First-principles data

Task: estimate the MS0 result for VTa2C2Si (I4mm, No. 107).
Answer: formation energy -0.14 eV per atom

Task: estimate the WC result for WRuNi2 (P4/mmm).
Answer: volume 12.4 Å³ per atom

Q: What does DFT (PBEsol) give for Tl2AsF5 (I4mm, No. 107)?
A: The formation energy is -1.88 eV per atom.

Task: estimate the HSE03 result for MgCaPH (R-3m, No. 166) (+2% isotropic strain within the (11-20) plane) (remark: without LO-TO splitting).
Answer: highest zone-center phonon 1146 cm⁻¹

Task: estimate the PET-MAD-S 1.6 (machine-learned potential) result for Al3PAs2 (I-4m2).
Answer: volume 22.1 Å³ per atom

Q: What does PBEsol+DMFT give for FeSeS (Pmn2_1, No. 31)?
A: The theoretical band gap is 0.56 eV.

Task: estimate the r2SCAN+D3(BJ)-ATM result for CdLi2I4 (P-42m, No. 111) (+2.4% isotropic strain within the (001) plane) (remark: without LO-TO splitting).
Answer: highest zone-center phonon 308 cm⁻¹

Task: estimate the HISS result for Pd3Ge (Pm-3m, No. 221).
Answer: density of states within about 0.2 eV of the Fermi level 0.235 states/eV per atom and mean Fermi velocity 3.237 10⁵ m/s

Task: estimate the optPBE-vdW result for TiAlCu2 (P4/nmm).
Answer: volume 14.1 Å³ per atom
Measurements on TiAlCu2 (Fm-3m) find a volume of 13.66 Å³/atom (diffraction).

Task: estimate the PBEsol+DMFT result for ordered Ta1.5Nb0.5Re (P4/mmm, No. 123).
Answer: largest lasting moment of a d shell in the paramagnet 0.080 μB, largest instantaneous moment of a d shell 1.727 μB and mass enhancement of the quasiparticles 1.029

Q: What does SCAN give for Be2Ge2BiSb3 (C2, No. 5) (constrained to the Be2Si2BiSb3 lattice)?
A: The density of states within about 0.2 eV of the Fermi level is 0.024 states/eV per atom.

Task: estimate the DFT (r2SCAN) result for TiNH (F-43m, No. 216) (shear strain of +1.5% between the [001] and [110] directions) (remark: without LO-TO splitting).
Answer: highest zone-center phonon 1200 cm⁻¹

Q: What does DFT (r2SCAN) give for SnCa2Se2S (Imm2, No. 44) (+2.25% isotropic strain within the (001) plane)?
A: The volume is 26.6 Å³ per atom.

Q: What does MACE-MPA-0 (machine-learned potential) give for ZrSrTeO6 (P312, No. 149) (remark: without LO-TO splitting)?
A: The highest zone-center phonon is 654 cm⁻¹.

Task: estimate the hybrid DFT (HSE06) result for Ce2N2S (P-3m1, No. 164).
Answer: theoretical band gap 2.05 eV

Q: What does DFT (r2SCAN) give for Ti2WSi6 (C222)?
A: The density is 6.039 g/cm³, the mean distance to the nearest neighbour is 2.534 Å, the lattice constant a is 4.686 Å, the lattice constant b is 8.113 Å, the lattice constant c is 6.483 Å and the mean distance from the Ti site to its 10 nearest neighbours is 2.646 Å.